DFT results

When Dy6Co2In [Immm] is calculated with PBE, the E_f is -0.28 eV atom⁻¹.
When rhombohedral LaAlO3 [R-3c] is calculated with HSE06+D3(BJ), the calculated electronic band gap is 5.54 eV. When LaAlO3 (R-3c) is measured, the band gap is 5.6 eV (single crystal, optical measurement).
When HfSn3S8 [P-4m2] is calculated with LDA, the calculated electronic band gap is 0.00 eV.
We ran PBE on lutetium orthotantalate [P2/c] and found that its average distance from the Lu site to its 8 nearest neighbors is 2.443 Å.
When Cu2InGaO4 [P2/m] is calculated with SCAN, the calculated electronic band gap is 0.82 eV.
When AlB2-type scandium diboride is calculated with LAK, the density of states within about 0.2 eV of the Fermi energy is 0.273 states/eV per atom and the average electron speed at the Fermi level is 6.392 10⁵ m/s.
When GaAl2B3N6 [P3m1] is calculated with rev-vdW-DF2, the E_f is -0.44 eV atom⁻¹.
When Cu2InGaSe4 [I-4] (+4.5% uniaxial deformation along [001]) is calculated with PET-OMat-S (machine-learned potential), the average volume per atom is 24.2 Å3/atom.
When rock-salt CsCl [Fm-3m] (+1% uniaxial strain along [111]) is calculated with PBEsol, the total (electronic + ionic) dielectric constant is 6.1. Measurements on unstrained CsCl (Pm-3m) find a static permittivity of 7.2 (table mostly at 300 K).
When RuCuAl4 [Cmmm] (biaxially strained by -1% in the (100) plane) is calculated with PBEsol, the calculated electronic band gap is 0.00 eV.
When Zn2SeTe [R3m] (-1% uniaxial deformation along [0001]) is calculated with Stillinger-Weber (force field), the average volume per atom is 25.5 Å3/atom.
We ran r2SCAN on disilicon dinitride oxide [Cmc2_1] and found that its calculated electronic band gap is 5.58 eV.
When AgInSn2 [P-6m2] is calculated with LDA (remark: doubtful: it includes the strain energy of another functional's geometry), the E_f is 0.06 eV atom⁻¹.
We ran rev-vdW-DF2 on TaMoSeTe3 [P-3m1] and found that its ρ is 8.244 g/cm^3, its mean distance to the closest neighbouring atom is 2.709 Å, its a is 3.543 Å, its cell parameter along the c axis is 27.37 Å and its average distance from the Ta site to its 6 nearest neighbors is 2.783 Å.
We ran revPBE on TiNbCo4 [F-43m] and found that its density of states within about 0.2 eV of the Fermi energy is 1.502 states/eV per atom.
When TiNbCo6 [P-6m2] is calculated with revTPSS, the density of states within about 0.2 eV of the Fermi energy is 0.935 states/eV per atom and the highest spin moment of any atom is 0.001 μB.